Computed values

Within r2SCAN+rVV10, MgBe5Pd2Te8 (P-4m2) is found to have a theoretical density of 5.49 g/cm3, an energy above the lowest-energy combination of other phases of 86 meV/atom and a cohesive energy of 3.56 eV per atom.
Within r2SCAN+U, NiAs2O6 (P-31m) is found to have a theoretical density of 5.76 g/cm3 and an energy above the lowest-energy combination of other phases of -52 meV/atom.
KB4N4 (R3m) was studied in r2SCAN+rVV10, where its 1550 nm reflectivity contrast between light polarizations equals 88 points.
A (100) slab of BaAg2O2 (I4_1/amd) was studied in r2SCAN (remark: may be polar), where its γ_surf equals 0.7 J m-2.
Ba2Pd (R-3m) was studied in r2SCAN, where its formation enthalpy equals -0.5 eV per atom.
In the lab, TlScS2 (P63/mmc) shows a band gap of 1.51 eV (optical). TlScS2 (R-3m) was studied in HSE06, where its calculated Eg equals 1.3 eV.
HfSn2O6 (Pnnm) (temperature: 300, grain: 20) was studied in Boltzmann equation in PET-MAD, on a structure that the potential relaxed and DFT didn't, where its direction-averaged κL for 20 nm grains at 300 K from the phonon BTE with an MLIP equals 7.66 W/m-K.
BaSrPH (P2_1/c) was studied in DD-RSH-CAM with spin-orbit coupling, where its calculated lowest direct band-to-band transition energy minus band gap in DD-RSH-CAM equals 0.12 eV.
KMn2FeO6 (Cmcm) (temperature: 300) was studied in Boltzmann equation in r2SCAN+U (remark: without scattering by spins), where its directionally averaged κL at 300 K (BTE, r2SCAN+U) equals 9.84 W/m-K, its smallest eigenvalue of the κ_lat tensor (r2SCAN+U, T = 300 K) equals 1.76 W/m-K and its κ_lat anisotropy (most conductive over least conductive direction) at T = 300 K calculated with r2SCAN+U equals 8.1.
Be15AlC8 (F-43m) was studied in r2SCAN, where its theoretical density equals 2.53 g/cm3, its energy above the lowest-energy combination of other phases equals 121 meV/atom, its cohesive energy equals 5.22 eV per atom and its total DOS at the Fermi energy equals 0.05 per eV per atom.
In4GaP5 (I-4m2) was studied in HSE06, where its net magnetic moment μ equals 0.0 μB per atom.
Within PBEsol, a (116) slab of ordered Hf0.5Zr0.5Al3 (I4mm) is found to have a γ_surf of 1.7 J m-2.
AlAsO4 (aluminum arsenate) (Cmmm) (temperature: 300, grain: 20) was studied in Boltzmann equation in r2SCAN, where its direction-averaged lattice contribution to the thermal conductivity at 300 K from Boltzmann transport theory at the r2SCAN level equals 48.95 W/m-K, its worst-direction phonon thermal conductivity kph at 300 K (Boltzmann transport, r2SCAN) equals 25.67 W/m-K, its κph anisotropy ratio (max/min, 300 K, r2SCAN-BTE) equals 2.69, its mean ratio of phonon line width to phonon frequency at 300 K (DFT-BTE, r2SCAN) equals 0.78 %, its relative coherence contribution to the lattice thermal conductivity at 300 K (BTE, r2SCAN) equals 0.70 % and its r2SCAN orientationally averaged lattice thermal conductivity κ_lat for 20 nm grains at 300 K equals 14.4 W/m-K.
NiCoO2 (P4/mmm) was studied in r2SCAN+U, where its theoretical density equals 6.60 g/cm3 and its energy above the lowest-energy combination of other phases equals 9 meV/atom.
Within r2SCAN+rVV10, a (331) slab of CuSb2 (Fm-3m) is found to have a γ_surf of 0.4 J m-2.
Within HSE06, ordered TiGe0.75Si0.25O4 (P-42m) (temperature: 300) is found to have a lattice thermal conductivity (LTC) along the highest-LTC direction, HSE06-BTE, 300 K of 17.53 W/m-K, an isotopically pure mean κL at 300 K (HSE06, BTE) of 16.96 W/m-K, a four-phonon scattering fraction for heat-carrying phonons at 300 K (BTE, HSE06) of 3.3 %, a cutoff MFP giving half of the total lattice thermal conductivity at 300 K by the BTE with the HSE06 hybrid functional of 72.5 nm, a 300 K lattice thermal conductivity (LTC) along a from the Peierls–Boltzmann equation using HSE06 of 17.53 W/m-K and a lattice thermal conductivity κb at 300 K from HSE06 BTE calculations of 17.53 W/m-K.
NbV2 (Fd-3m) (spin-orbit: if heavy) was studied in r2SCAN with the coupling to phonons, where its Sommerfeld coefficient γ (r2SCAN, SOC-corrected where applicable) equals 35.64 mJ/(mol K²).
Within r2SCAN, Nb4VBeZn2 (I4/mcm) is found to have an atomic volume of 15 Å3/atom.
Within r2SCAN, ZnGeN2 (Pmc21) (temperature: 300, grain: 20) is found to have a maximum directional lattice thermal conductivity at 300 K from the Boltzmann transport equation with r2SCAN of 84.13 W/m-K, a r2SCAN-BTE orientationally averaged lattice thermal conductivity at 300 K in the isotopically pure limit of 80.44 W/m-K, a four-phonon (4ph) share of scattering among the phonons responsible for heat transport at 300 K from the Peierls–Boltzmann equation in r2SCAN of 4.0 %, a MFP below which phonons contribute 50% of κ_lat at 300 K (r²SCAN, BTE) of 413.9 nm, an aa component of the lattice thermal conductivity tensor at 300 K (BTE with r2SCAN force constants) of 84.13 W/m-K and a b-axis κl at T = 300 K obtained by solving the BTE with the r²SCAN functional of 59.83 W/m-K.
Within r2SCAN, hexagonal yttrium fluorosulfide is found to have a formation enthalpy of -3.3 eV per atom.
Within HSE06, TlTaO3 (R-3) is found to have a calculated direct band gap of 4.81 eV and a theoretical density of 6.99 g/cm3.
Within r2SCAN, Ti2Mo2C3 (R-3m) is found to have a formation enthalpy of -0.6 eV per atom.
Within r2SCAN, Na4B5C5 (C2/m) is found to have a net magnetic moment μ of 0.0 μB per atom.
Within r2SCAN+rVV10, DySb3Se6 (P21/m) is found to have an incompressibility of 34 GPa.